Calculated properties

Q: What does DFT-r2SCAN give for cerium diphosphide [P21/c]?
A: The resistivity times mean free path along worst axis is 186 ×10⁻¹⁶ Ω m² and the spin polarisation of current is 9 %.

Q: What does DFT-r2SCAN give for BaPd4Bi2 [I4/mcm]?
A: The plasma frequency is 4.19 eV, the rms Fermi velocity is 5.24 ×10⁵ m/s, the resistivity times mean free path is 15.6 ×10⁻¹⁶ Ω m², the lowest plasma frequency is 3.69 eV, the highest plasma frequency is 5.05 eV and the resistivity times mean free path along best axis is 10.3 ×10⁻¹⁶ Ω m².

Q: What does DFT-r2SCAN give for aluminum arsenate [Cmcm]?
A: The mean Bader basin volume (Al) is 3.3 Å³, the mean Bader basin volume (As) is 7.3 Å³ and the mean Bader basin volume (O) is 13.0 Å³.

Q: What does DFT-HSE06 give for Pu2PoO6 [P-3m1]?
A: The calculated band gap is 2.9 eV.

Q: What does DFT-r2SCAN give for Mg2Au2Sn [P4/mbm]?
A: The permittivity at 633 nm (ε1) is -21 and the permittivity at 633 nm (ε2) is 22.

Task: estimate the DFT-r2SCAN result for Ba2Mg3Ag2 [C2/m].
Answer: interband ε2 (0.5 eV) 70, interband ε2 (0.75 eV) 58, interband ε2 (1 eV) 37, interband ε2 (1.25 eV) 25, interband ε2 (1.5 eV) 18 and interband ε2 (2 eV) 11

Q: What does DFT-HSE06 give for Pd2PtCu2Au2 [C2/m]?
A: The calculated band gap is 0.0 eV.

Q: What does DFT-r2SCAN give for Sc4IrAg3 [P4/mmm]?
A: The width of hyperbolic range is 0.00 eV and the mean interband ε2 from 800 to 2500 nm is 15.

Q: What does DFT-HSE06 give for Co3Mn3Sb2O16 [P1]?
A: The sizes of the largest moments within atomic spheres (Mn) is 2.64 μB and the sizes of the largest moments within atomic spheres (Co) is 1.03 μB.

Task: estimate the DFT-r2SCAN result for V6AuGa [C2/m].
Answer: electrons per atom (filled shells, Ga 4p) 2.8 and band centre from the Fermi level (filled shells, Ga 4p) -3.47 eV

Task: estimate the r²SCAN+rVV10 result for Pb4Bi2S7 [R-3m].
Answer: nearest neighbours (Bi–S) 2.74 Å and nearest neighbours (Pb–S) 2.95 Å

Q: What does r²SCAN+rVV10 give for mercury(I) perrhenate [P21/c]?
A: The electrons per atom (filled shells, Hg 5d) is 9.9, the band centre from the valence band top (filled shells, Hg 5d) is -4.61 eV, the electrons per atom (filled shells, Re 5d) is 3.9, the band centre from the valence band top (filled shells, Re 5d) is -4.96 eV, the electrons per atom (filled shells, O 2p) is 4.7 and the band centre from the valence band top (filled shells, O 2p) is -2.86 eV.

Task: estimate the DFT-r2SCAN result for Zr3Au4 [I4/mmm].
Answer: mean Bader basin volume (Zr) 15.5 Å³ and mean Bader basin volume (Au) 22.1 Å³

Q: What does r²SCAN+rVV10 give for Cs3ScNp2S6 [C2/m]?
A: The electron density of states mass is 1.3 m_e, the effective density of conduction states at 300 K is 3.6e+19 per cm³, the distance to the next conduction band of its spin is 0.13 eV, the hole mass is 1.4 m_e, the hole density of states mass is 2.1 m_e and the effective density of valence states at 300 K is 7.9e+19 per cm³.

Task: estimate the r²SCAN+rVV10 result for CH7N5O3 [P-1].
Answer: volume 8 Å³ per atom
Experimentally, CH7N5O3 (P-1) has a volume of 9.08 Å³/atom (296 K, diffraction).

Q: What does DFT-r2SCAN give for Mn2CrAl [P4/mmm]?
A: The mean Bader basin volume (Mn) is 15.1 Å³, the mean Bader basin volume (Cr) is 13.5 Å³ and the mean Bader basin volume (Al) is 13.5 Å³.